Calculated properties

rVV10 run on AlPtAuMg in F-43m finished: energy of formation = -0.7 eV/atom
HSE06 run on CaPtGe in P63/mmc finished: density of states within about 0.2 eV of the Fermi level = 0.457 states/eV per atom
SCAN0 run on CdBeGeS3O in P1 finished: volume = 18 Å³/atom
r2SCAN run on CuRh2Mg3 in Cmmm finished: lowest optical phonon at the zone centre (negative if imaginary) = 79.32 cm⁻¹
SCAN run on In3Rh2 in P-3m1, -2.4% uniaxial strain along [0001] finished: density of states within about 0.2 eV of the Fermi level = 0.636 states/eV per atom
PBEsol run on Al2Cu3Ag2 in C2/m (remark: without LO-TO splitting) finished: top optical phonon = 279 cm-1
PBEsol+D3(BJ) run on ordered BeS0.5Se0.5 in P-4m2, +1.6% uniaxial strain along [110] finished: energy relative to the unstrained cell = 1.291 meV/atom, uniaxial stress, positive in tension = 1.821 GPa
PBEsol+DMFT run on RhSn2 in I4/mcm, +2% biaxial strain in the (001) plane, other dimensions held finished: largest lasting moment of a d shell in the paramagnet = 0.042 μB, largest instantaneous moment of a d shell = 1.167 μB, mass enhancement of the quasiparticles = 1.068
r2SCAN run on wurtzite magnesium telluride in P63mc, at 3 GPa finished: lattice constant a = 4.469 Å, lattice constant c = 7.284 Å, density = 4.005 g/cm³, mean distance to the nearest neighbour = 2.733 Å, shortest distance from Te to its first shell of neighbours = 2.733 Å, longest distance from Te to its first shell of neighbours = 2.739 Å; vs measured: MgTe (wurtzite, P63mc) at ambient pressure: a = 4.54, c = 7.39 Å (298 K), density = 3.86 g/cm³ (calculated (X-ray) density)
PET-MAD-S 1.6 (machine-learned potential) run on ordered InAs0.4P0.6 in R3m (remark: without LO-TO splitting) finished: top optical phonon = 329 cm-1
PET-OMat-S (machine-learned potential) run on Ga2FeSi in P63/mmc, -3.6% biaxial strain in the (0001) plane (remark: without LO-TO splitting) finished: top optical phonon = 440 cm-1
HSE06 run on RuIr in R-3m finished: density of states within about 0.2 eV of the Fermi level = 0.721 states/eV per atom, mean Fermi velocity = 8.399 10⁵ m/s
vdW-DF-cx run on Sr3TiAl2O9 in P-3m1 (remark: doubtful: it includes the strain energy of another functional's geometry) finished: energy of formation = -3.0 eV/atom
r2SCAN run on zinc-blende BP in F-43m, -3% biaxial strain in the (110) plane (remark: without LO-TO splitting) finished: top optical phonon = 884 cm-1; vs measured: unstrained BP (zinc blende, F-43m): highest zone-centre phonon = 794 cm⁻¹ (300 K, Raman scattering)
PET-MAD-S 1.6+D3(BJ) (machine-learned potential) run on cinnabar (mercury sulfide), +1.6% biaxial strain in the (11-20) plane finished: energy relative to the unstrained cell = 2.018 meV/atom, mean in-plane stress, positive in tension = 0.801 GPa
r2SCAN run on CoFe3Ca2Si4 in C222 (remark: doubtful) finished: volume = 16 Å³/atom
LDA run on C54 TiGe2 in Fddd finished: volume = 15 Å³/atom; vs measured: volume = 15.97 Å³/atom (diffraction)
HSEsol run on GaIn2NSb2 in P3m1, +3% biaxial strain in the (11-20) plane finished: density of states within about 0.2 eV of the Fermi level = 0.141 states/eV per atom
MS-B86bl run on AgZnCa3Ba in Imm2 (remark: doubtful: it includes the strain energy of another functional's geometry) finished: energy of formation = -0.1 eV/atom
PBEsol on HSE06 bands+SOC run on InSiCN in P3m1 finished: electron mobility at 300 K (mean over directions) = 833.6 cm²/(V s), electron mobility at 300 K (in the basal plane) = 679.0 cm²/(V s), electron mobility at 300 K (along c) = 1143 cm²/(V s), hole mobility at 300 K (mean over directions) = 53.36 cm²/(V s), hole mobility at 300 K (in the basal plane) = 57.16 cm²/(V s), hole mobility at 300 K (along c) = 45.75 cm²/(V s)
rVV10 run on P (phosphorus) in P2/m finished: volume = 21 Å³/atom; vs measured: P (Cmce): volume = 19.03 Å³/atom (293 K, diffraction)
OFR2 run on Co2NbZr2 in Immm, +1.2% biaxial strain in the (001) plane finished: density of states within about 0.2 eV of the Fermi level = 0.883 states/eV per atom
GAM run on AlIn3As2Sb2 in Pmm2, +3% uniaxial strain along [010] finished: energy relative to the unstrained cell = 5.471 meV/atom, uniaxial stress, positive in tension = 1.780 GPa
r2SCAN run on InCuAuPt in F222 finished: volume = 16 Å³/atom
HSE06 run on MgSrO2 in P4/mmm finished: density = 4.309 g/cm³, mean distance to the nearest neighbour = 2.392 Å, lattice constant a = 3.405 Å, lattice constant c = 4.784 Å, mean distance from the Mg site to its 6 nearest neighbours = 2.402 Å
PBEsol run on AlPTeSe3 in P1 finished: mean electron mass = 0.55 m_e
optB88-vdW run on WO3 in P4/nmm finished: lowest optical phonon at the zone centre (negative if imaginary) = -184.8 cm⁻¹
HSE06 run on TiAuAl in F-43m finished: calculated smallest direct gap = 1.274 eV
PBEsol+SOC run on Al4Ti5Y in P4/mmm, on the lattice of YSc5Al4 finished: density of states within about 0.2 eV of the Fermi level = 1.500 states/eV per atom, largest spin moment on one atom = 0.801 μB, largest orbital moment on one atom, in size = 0.022 μB
PBEsol run on ZnCd5Te4Se2 in Cm finished: volume = 31 Å³/atom
r2SCAN run on TlSbF4 in C2, on the lattice of TlAsF4 finished: lowest optical phonon at the zone centre (negative if imaginary) = 51.22 cm⁻¹, mean electronic relative permittivity = 2.916, long-wavelength refractive index (mean over directions) = 1.708
r2SCAN run on Ti4CAs2N in P-3m1 finished: energy of formation = -1.2 eV/atom